Simulation summary

[HSE] LiMgN (Pnma): theoretical E_g (direct) = 3.49 eV; vs experiment: LiMgN (alloy, Fm-3m): band gap 3.3 eV
[HSE] Na2SO3 (disodium sulfite) (#147): theoretical E_g (direct) = 6.75 eV
[r2SCANh] Rb4LaBi(IO3)10 (#5): theoretical E_g (direct) = 4.41 eV, theoretical band gap including spin-orbit coupling = 4.00 eV, density ρ = 5.03 g/cm^3, energy above the convex hull of competing phases = 1 meV per atom
[HSE] ZrGe2O6 (#162): theoretical E_g (direct) = 5.50 eV, theoretical band gap including spin-orbit coupling = 5.32 eV